First-principles data

compound  symmetry  theory  volume [Å³/atom]  measured
NaBa2OsO6  Fm-3m  r²SCAN  14  volume 14.23 Å³/atom (diffraction)
Na2Be5As4  Cm  PBE  17  -
hexagonal lanthanum bromide  -  r²SCAN  32  volume 30.98 Å³/atom (diffraction)
WMnGa4  No. 181  r²SCAN  15  -
iron(III) tantalate (FeTaO4)  No. 13  r²SCAN  11  -
TlOs2O4(PO4)  C2  r²SCAN  14  -
VCo2  No. 62  PBEsol  11  -
La2Rh3Ir2B4  Fmmm  r²SCAN  14  -
selenium (Se)  No. 148  r²SCAN+D3  27  volume 27.51 Å³/atom (diffraction)
Na7Cu4As4  No. 6  r²SCAN  22  -
Ti6N  No. 12  r²SCAN  15  -
Heusler ScPd2Sn  -  r²SCAN  17  volume 17.19 Å³/atom (diffraction)